DFT results

We ran DFT (PBEsol) on CuHf (space group Pm-3m) and found that its average Fermi velocity is 2.859 10⁵ m/s, its near-E_F spin polarization is 5.12 %, its Voigt–Reuss–Hill shear modulus is 28.04 GPa, its modulus of elasticity (Hill average) is 78.80 GPa, its C11 is 155.7 GPa and its C12 is 129.6 GPa. When PZT 50/50 (space group P4/mmm) is calculated with r2SCAN+rVV10, the atomic volume is 13.2 Å^3/atom. In experiments on Zr3O (P6322), a = 5.617, c = 5.185 Å (powder, doped, neutron diffraction). When Zr3O (space group P6322) (biaxial ε_∥ = +0.5%, (10-10) plane) is calculated with DFT (PBEsol), the c lattice constant is 5.185 Å, the theoretical density is 6.866 g/cc, the mean NN distance is 2.251 Å, the shortest Zr nearest-neighbour distance is 2.250 Å, the maximum first-shell bond length around zirconium is 2.263 Å and the ε_zz (z normal to the (10-10) plane) is -0.507 %. We ran PBE+U on SrLuFe2O5 (space group Pmma) and found that its E_f is -2.59 eV/atom. When Zr2VN3 (space group Immm) is calculated with SevenNet-l3i5 (machine-learned potential), the bulk modulus K is 256 GPa. When CaZnC2O6 (space group R-3) is calculated with r2SCAN meta-GGA, the hole conductivity effective mass (directional harmonic mean) is 2.292 m0. We ran Stillinger-Weber (force field) on Zn2SeTe (space group R3m) (biaxial ε_∥ = -1.2%, (0001) plane) and found that its strain energy is 3.702 meV/atom and its average in-plane stress (tensile positive) is -2.039 GPa. When CuPt-ordered InGaSb2 (biaxial ε_∥ = +1.2%, (0001) plane) is calculated with PET-OMat-S (machine-learned potential), the min. optical phonon freq. at Γ (imag. as negative) is 29.79 cm^-1. When α-quartz silicon dioxide is calculated with BKS (force field), the min. optical phonon freq. at Γ (imag. as negative) is 169.7 cm^-1. When Ta2Nb4S15 (space group Cm) is calculated with DFT (PBEsol) (remark: doubtful: the gap is so narrow that the bands may be inverted), the hole conductivity effective mass (directional harmonic mean) is 2.094 m0. We ran HSE06 hybrid DFT on ScAl5N6 (space group C2/m) and found that its calculated minimum direct band gap is 4.620 eV. When HfWS2Se2 (space group P3m1) (0.5 GPa) is calculated with vdW-DF-cx, the D(E) averaged from about 0.4 eV below to about 0.4 eV above E_F is 0.184 states/eV per atom. Experimentally, BeF2 (P3121) has a volume of 11.21 Å³/atom (100 K, diffraction). When alpha-quartz beryllium fluoride (space group P3121) is calculated with DFT (PBEsol), the atomic volume is 11.5 Å^3/atom. Experimentally, GeS (alpha-SnS type, Pnma) has a bulk modulus of 40.7 GPa. When cubic germanium monosulfide (space group Fm-3m) is calculated with DFT (PBE), the bulk modulus K is 64 GPa. When CdInAlO4 (space group R3m) (biaxial ε_∥ = +1.5%, (0001) plane) is calculated with DFT (PBEsol), the CBM effective mass is 0.21 m0. We ran MACE-MPA-0 (machine-learned potential) on La2Ni8InGa (space group P-6m2) and found that its E_f is -0.33 eV/atom.